Calculated properties

ordered Ba<sub>0.75</sub>Sr<sub>0.25</sub>Pt<sub>2</sub> (space group R3m) was studied in r²SCAN, where its volume equals 20.9 Å³ per atom.

Cs2 P2 Rb2 Zn1 (space group R-3m) was studied in r2SCAN+rVV10, where its volume equals 39.8 Å³ per atom.

B6 Fe12 Y1 (space group R-3m) was studied in r²SCAN, where its volume equals 10.4 Å³ per atom.

Within r2SCAN+rVV10, Al1 Bi1 K2 Te4 (space group I-42m) is found to have a volume of 34.5 Å³ per atom.

Rh2 V3 (space group I4/mmm) was studied in r²SCAN, where its volume equals 13.5 Å³ per atom.

ordered Mg<sub>0.5</sub>Zn<sub>2.5</sub>Hf<sub>2</sub> (space group P4/mmm) was studied in r²SCAN, where its volume equals 17.6 Å³ per atom.

Zr3PdPt2In3 (space group P-62m) was studied in r²SCAN, where its volume equals 19.5 Å³ per atom.

Within r²SCAN, Fr3NaCd2F9 (space group P-3m1) is found to have a volume of 18.4 Å³ per atom.

Np3 Rb3 S8 Ti1 (space group R-3m) was studied in r2SCAN+rVV10, where its volume equals 28.5 Å³ per atom.

Within r²SCAN, Mo1 Rh9 Ti2 (space group P4/mmm) is found to have a volume of 14.0 Å³ per atom.

Within r²SCAN, Fe3 Zr5 (space group P4/mmm) is found to have a volume of 18.3 Å³ per atom.

Cd1 Cu1 Sm1 (space group P-62m) was studied in r²SCAN, where its volume equals 21.5 Å³ per atom.

Mo3 O8 Zn2 (space group P6<sub>3</sub>mc) was studied in r2SCAN+U, where its volume equals 11.0 Å³ per atom. In the lab, it shows a volume of 11.00 Å³/atom (18 K, diffraction).

Within r2SCAN+rVV10, Bi2 Er1 Rb3 S6 (space group C2/m) is found to have a volume of 27.7 Å³ per atom.

Ba1 Sb2 Zn1 (space group P4/nmm) was studied in r2SCAN+rVV10, where its volume equals 29.7 Å³ per atom.

Na5CrCl8 (space group Cmmm) was studied in r2SCAN+U+rVV10, where its volume equals 23.6 Å³ per atom.